Simulation summary

Within PBEsol, CO4Ti (F-43m) (remark: doubtful) is found to have a mh* (harmonic average over directions) of 1.542 m0.
NbTe4W (Cm) was studied in RPBE (remark: doubtful: it includes the strain energy of another functional's geometry), where its ΔEf equals -0.23 eV atom⁻¹.
Within PET-MAD-S 1.6 (machine-learned potential), C3Hf4N4Zr3 (I4mm) (uniaxially strained by +2% along [100], zero transverse strain) is found to have a strain energy per atom of 5.853 meV atom⁻¹ and a uniaxial stress (tension positive) of 7.626 GPa.
Within PBEsol, nickel monosilicide (Pmmn) (-1.2% strain applied along the [010] axis) (remark: without LO-TO splitting) is found to have a highest phonon wavenumber at q = 0 (without LO–TO splitting) of 415 1/cm. Experiment gives NiSi (Pnma) a highest zone-centre phonon of 398 cm⁻¹ (film, Raman scattering at room temperature).
In2GaP3 (C2221) was studied in MACE-MPA-0 (machine-learned potential), where its ΔEf equals -0.29 eV atom⁻¹.
Within r²SCAN+D3(BJ)-ATM, TlGaSSe (P3m1) (remark: doubtful: the gap is so narrow that the bands may be inverted) is found to have a mh* (harmonic average over directions) of 0.102 m0.
AlCu2O4Sc (C2/m) (-1% strain applied along the [010] axis) was studied in PBEsol, where its strain energy per atom equals 0.818 meV atom⁻¹ and its uniaxial stress (tension positive) equals -2.091 GPa.
Within HSE06, a freestanding sheet of MoSe4W (biaxially strained in plane by +1%) is found to have an EA of 3.83 eV.
Within SevenNet-l3i5 (machine-learned potential), O4SiTe (Cmmm) (lattice fixed to that of GeTeO4) (remark: without LO-TO splitting) is found to have a highest phonon wavenumber at q = 0 (without LO–TO splitting) of 653 1/cm.
In3GaO6 (R-3) (R-3 order with 12% unlike pairs) was studied in PBE, where its cell volume per atom equals 12.4 Å³/atom.
Within PBE, HfNb2O8Ti (I-42m) is found to have a magnetic moment of 0.17 Bohr magnetons per atom.
Within rev-vdW-DF2, GeSbScTe4 (R3m) (+1.6% (0001) biaxial strain, out-of-plane dimension fixed) is found to have a strain energy per atom of 4.140 meV atom⁻¹ and an avg. in-plane stress (+ = tension) of 1.391 GPa.